DFT results

rev-vdW-DF2 run on WMoS2Se2 (Pm), +2% isotropic strain within the (001) plane finished: volume = 19.9 Å^3/atom
SevenNet-l3i5 (machine-learned potential) run on delafossite CuInO2 (R-3m), +0.8% biaxial strain in the (11-20) plane finished: volume = 14.3 Å^3/atom; vs experimental value: unstrained CuInO2 (R-3m): volume = 13.60 Å³/atom (diffraction)
optB86b-vdW run on Fe3CoPd3Ni5 (Pmm2) finished: volume = 12.0 Å^3/atom
PET-MAD-S 1.6 (machine-learned potential) run on double perovskite LiSr2ReO6 (Fm-3m) finished: volume = 12.1 Å^3/atom
PET-OMAD-S (machine-learned potential) run on Ta2WMo2 (Fmmm), under uniaxial strain of -1.6% in the [001] direction finished: volume = 16.2 Å^3/atom
PBE run on SnZnO2 (P3m1) finished: volume = 15.8 Å^3/atom
PET-MAD-S 1.6 (machine-learned potential) run on HfNb4C2N3 (R3m) finished: volume = 11.3 Å^3/atom
SCAN run on Au2AlSn (P-6m2), under uniaxial strain of -0.75% in the [0001] direction finished: volume = 20.0 Å^3/atom